Computed values

Compound, Symmetry, Case, Theory, Result, lab value
γ′-Co3Ti, -, "+1.5% biaxial strain in the (001) plane, other dimensions held", SOGGA, average DOS within approximately ±0.2 eV of the Fermi level 1.206 states/eV per atom; ⟨vF⟩ 2.334 10⁵ m/s; spin polarization around the Fermi energy -62.75 %; maximum site-projected spin moment 1.075 μB; strain energy 5.458 meV per atom; ⟨σ∥⟩ (tension positive) 6.191 GPa, -
Sn3ZrO8, "I-42m, #121", -, r²SCAN, direction-averaged optical dielectric constant 4.745; directionally averaged long-wavelength refractive index 2.178; birefringence Δn (ne − no) -0.072, -
Cu3Ru, "Pmmm, #47", -, GGA-PBEsol, volume per atom 12.0 Å^3/atom, -
Cu3Au-type Ag3Au, -, -, RPA@r2SCAN, ΔEf -0.06 eV atom⁻¹, -
33R-SiC, -, +1% biaxial strain in the (11-20) plane, PET-OMat-S (machine-learned potential), volume per atom 10.7 Å^3/atom, unstrained SiC (P3m1): volume 10.35 Å³/atom (diffraction)
RuIr5, "P4/mmm, #123", -, GGA-PBEsol, "average DOS within approximately ±0.2 eV of the Fermi level 0.926 states/eV per atom; intraband plasma frequency ωp (isotropic average) 9.647 eV; basal-plane Drude plasma energy ħω_p 9.989 eV; ħω_p,c 8.924 eV; direction-averaged ρλ 4.191 10⁻¹⁶ Ω m²; bulk resistivity × MFP, basal plane 3.871 10⁻¹⁶ Ω m²", -
Zr5HfN6, "P4/mmm, #123", -, GGA-PBEsol, a-axis lattice constant 3.210 Å; lattice parameter c 13.66 Å; volumetric mass density 8.480 g/cm3; mean nearest-neighbour distance 2.263 Å, -
In3Zr, "I4/mmm, #139", -1.2% biaxial strain in the (001) plane, MS-PBEl, volume per atom 21.9 Å^3/atom, -